Simulation summary

ordered Ba1.5Sr0.5PbO3 (P-3m1, #164); DFT-HSE06; volume per atom: 20.6 A^3/atom
SnMg3F2 (Cmcm, #63), pressurized to 1 GPa; DFT-PBEsol; optical reflectance for 589 nm light: 60.99 %; real part of the complex refractive index at 589 nm: 3.889; extinction coefficient k at 589 nm: 3.997; real part of the complex refractive index at 193 nm: 0.431; extinction coefficient k at 193 nm: 1.529
Cd2SeTe (P3m1); HISS; computed E_gap: 1.41 eV
PdCoAs (F-43m, #216); DFT-r2SCAN; computed E_gap: 0.00 eV
ordered Cd0.4Zn0.6Te (I-4m2, #119); Stillinger-Weber (force field) (remark: without LO-TO splitting); highest Γ-point phonon frequency: 269 cm⁻¹
GaFeRuCr (F-43m, #216); WC; DOS near EF (about ±0.2 eV): 0.882 states/eV per atom; ⟨vF⟩: 1.523 10⁵ m/s; spin polarisation near the Fermi level: 91.40 %; highest spin moment of any atom: 1.293 μ_B
D8m W5Si3, +0.8% biaxial strain parallel to (110); MS-B86bl; computed E_gap: 0.00 eV [experiment: unstrained W5Si3 (I4/mcm): band gap = 0 eV (a metal, no gap)]
HfCa2O4 (I4/mmm, #139); rSCAN; electron effective mass m*: 0.52 m_e
ordered In0.5Al0.5Se (Cm, #8); DFT-r2SCAN; enthalpy of formation: -0.79 eV/atom
ordered Sn1.5Ge0.5N (P63/mmc, #194); MACE-MPA-0 (machine-learned potential); lowest q = 0 optical phonon frequency ν_opt (minus sign if imaginary): -161.3 cm⁻¹
Sc2Te (P63mc, #186); DFT-HSE06; DOS near EF (about ±0.2 eV): 0.911 states/eV per atom
C13H12N2O2 (P-1, #2), pressurized to 2 GPa; r²SCAN+D3(BJ) (remark: without LO-TO splitting); highest Γ-point phonon frequency: 3234 cm⁻¹
SnZnAg2S2Te2 (Ama2, #40); MACE-MPA-0 (machine-learned potential); enthalpy of formation: -0.24 eV/atom
CoIr2Zr4 (R-3m, #166), -2% biaxial strain parallel to (0001); PET-OMat-S (machine-learned potential); volume per atom: 19.1 A^3/atom
TaMnBa2O6 (Fm-3m, #225); PET-OMat-S (machine-learned potential); volume per atom: 13.9 A^3/atom
RbYbBr3 (Pm-3m); DFT-HSE06; volume per atom: 36.3 A^3/atom
In2AuPt3Ce4 (Amm2, #38); DFT-PBEsol; D_calc: 11.53 g/cm3; average nearest-neighbour interatomic distance: 2.885 Å; a-axis lattice constant: 3.735 Å; lattice parameter b: 10.98 Å; c-axis length: 11.04 Å; average distance from the Au site to its 9 nearest neighbors: 3.019 Å
Cu4Al3 (I4/mmm, #139); AM05; DOS near EF (about ±0.2 eV): 0.193 states/eV per atom
ZnRb2S2 (Ibam, #72); PET-OMAD-S (machine-learned potential); volume per atom: 28.1 A^3/atom
SrMg3SiN4 (Cm); DFT-HSE06; computed smallest direct gap: 3.109 eV
ordered TiSi0.5Ge0.5 (C2/m, #12); DFT-r2SCAN; enthalpy of formation: -0.50 eV/atom
GaRhLi2 (F-43m, #216), (001) in-plane biaxial strain of +2.4%, no out-of-plane cell relaxation; N12; DOS near EF (about ±0.2 eV): 0.351 states/eV per atom; ⟨vF⟩: 7.421 10⁵ m/s; total energy per atom referenced to zero strain: 7.906 meV per atom; ⟨σ∥⟩ (tension positive): 4.241 GPa
C7H5P (Pc, #7); HSE06+D3; minimum distance from P to its nearest neighbors: 1.715 Å; maximum first-shell bond length around phosphorus: 1.720 Å
YbI2 (Pnnm, #58), shear strain of +3.6% between the [001] and [100] directions; DFT-PBEsol; median optical transition energy: 6.495 eV; total energy per atom referenced to zero strain: 1.164 meV per atom; shearing stress (τ): 0.266 GPa
Gd3SbO3 (C2/m, #12), pressurized to 5 GPa; DFT-HSE06 (remark: not the ground state); computed E_gap: 0.85 eV
WY2O6 (C2/m, #12); PET-MAD-S 1.6 (machine-learned potential); volume per atom: 13.0 A^3/atom [experiment: WY2O6 (P212121): volume = 12.98 Å³/atom (diffraction)]
CuGa2AsS2 (I-4m2); DFT-PBEsol (remark: without LO-TO splitting); highest Γ-point phonon frequency: 344 cm⁻¹
Hf3Si3N8 (C2, #5), -0.5% biaxial strain parallel to (001); DFT-r2SCAN; computed E_gap: 2.18 eV
SnGaZnSb3 (Imm2, #44); DFT-r2SCAN; a-axis lattice constant: 4.431 Å; lattice parameter b: 4.453 Å; c-axis length: 18.70 Å; D_calc: 5.573 g/cm3; average nearest-neighbour interatomic distance: 2.680 Å
BiHgSb (C2/m, #12); WC; computed E_gap: 0.00 eV
HfMn2TeO8 (Cmmm, #65); PBEsol+SOC; highest spin moment of any atom: 2.847 μ_B; maximum on-site orbital magnetic moment (absolute value): 0.016 μ_B
ordered TiGa0.75Al0.25 (Pmm2, #25); PET-OMat-S (machine-learned potential) (remark: without LO-TO splitting); highest Γ-point phonon frequency: 384 cm⁻¹